First-principles data

Compound, Symmetry, System, Functional, Remark, Valence band maximum below the vacuum level [eV], experiment
α-aluminum oxide(0001) slab, "R-3c, no. 167", 6.5 Å film, DFT-LDA, -, 7.5, -
rocksalt tin monoselenide(0 0 1) slab, -, 12.0 Å film, DFT (PBE), -, 4.1, "SnSe (orthorhombic (GeS-type, Pnma)): ionisation energy 4.92 eV ((100) face, XPS secondary cut-off)"
Ca3H2I4(1 0 0) slab, "I4/mmm, no. 139", 8.9 Å film, DFT (PBEsol), -, 6.2, -
GeSSe, "P3m1, no. 156", "isolated sheet, 2 layers", hybrid DFT (HSE06), doubtful, 6.5, -
rocksalt magnesium oxide(1 1 0) slab, -, 10.5 Å film, DFT (PBEsol), -, 4.7, MgO (Fm-3m): ionisation energy 6.7 eV (MIES)
cadmium chloride (CdCl2), "R-3m, no. 166", "isolated sheet, 1 layer", PBE+D3, -, 7.9, -
zincblende gallium phosphide(1 1 0) slab, -, 5.8 Å film, DFT-LDA, -, 5.6, ionisation energy 5.95 eV ((110) face)
ordered GeAs0.5P0.5, "Cm, no. 8", "isolated sheet, 2 layers", revPBE+D3(BJ), doubtful, 4.6, -
ordered Zr0.5Ti0.5O2(1 0 0) slab, "Pmma, no. 51", 5.8 Å film, DFT (r2SCAN), -, 6.7, -
CaH4CdO4, "P2/m, no. 10", "isolated sheet, 1 layer", revPBE+D3(BJ), -, 4.5, -
WSSe, P-3m1, "sheet, 3 layers", DFT (PBEsol), doubtful, 5.1, -
alpha-quartz silica(0001) slab, "P3_221, no. 154", 9.1 Å film, HSE06@PBE, -, 9.7, SiO2 (amorphous): ionisation energy 9.4 eV
Au4NI(1 0 0) slab, "I-4m2, no. 119", 3.6 Å film, DFT (r2SCAN), -, 4.5, -
GeSb2Se2Te2, -, "neutral Se monovacancy (VSe) (next to 3 Sb) in a sheet, 28-atom cell", hybrid DFT (HSE06), doubtful, 6.1, -
cesium iodide (CsI), -, "slab cut parallel to the (110) plane, about 11 Å thick", DFT (PBE), -, 5.2, -
Ga6Te2SSe3, -, isolated sheet, HSEsol, doubtful, 6.1, -
InGaSe2, P-3m1, "sheet, 3 layers", PBE+D3(BJ), doubtful, 5.5, -
SnGeS2Se2, "Cm, no. 8", "isolated sheet, 1 layer", HSE06@PBE, -, 6.3, -
platinum disulfide (PtS2), -, "neutral S on the Pt site (SPt) in a sheet, under +2% of biaxial strain in its plane, 36-atom cell", DFT (PBE), -, 5.6, -
2H-tin disulfide, "P-3m1, no. 164", "isolated sheet, 4 layers", PBEsol+D3(BJ), -, 6.6, "SnS2 (P-3m1): ionisation energy 6.44 eV (single crystal, 300 K, slight surface contamination, possible band bending, XPS)"
Mo4SSe7, Cm, "sheet, 2 layers", DFT-LDA, doubtful, 5.2, -
Al5P3N2(11-20) slab, "R3m, no. 160", 3.6 Å film, DFT (PBEsol), -, 5.5, -
ordered InSe0.5S0.5, "R3m, no. 160", "isolated sheet, 1 layer", r2SCAN+D3(BJ), doubtful, 6.6, -
Sr2Ca2SiGe(1 0 0) slab, "Pmn2_1, no. 31", 9.8 Å film, DFT-LDA, -, 3.1, -
GaAlO3(0 1 0) slab, "Cc, no. 9", 8.4 Å film, DFT (r2SCAN), -, 7.4, -
alpha-germanium selenide, "Pnma, no. 62", "isolated sheet, 4 layers", DFT-LDA, -, 4.9, "GeSe (orthorhombic (GeS-type, Pnma)): ionisation energy 5.47 eV (photoemission)"
MoSTe, R3m, "sheet, 1 layer", PBE+D3(BJ), doubtful, 4.4, -
Cd2Hg2SeTe3(11-20) slab, "R3m, no. 160", 11.6 Å film, RPBE, -, 5.1, -
InSc2N3, Immm, "(010) surface, 6.8 Å film", DFT (PBEsol), -, 4.1, -
MgCdSSe, P3m1, "(11-20) surface, 6.2 Å film", MS2, -, 6.1, -
boron nitride (BN), -, isolated sheet, SCAN, -, 6.1, -
tetragonal strontium hafnate(1 0 0) slab, -, 11.4 Å film, DFT (PBEsol), -, 6.1, -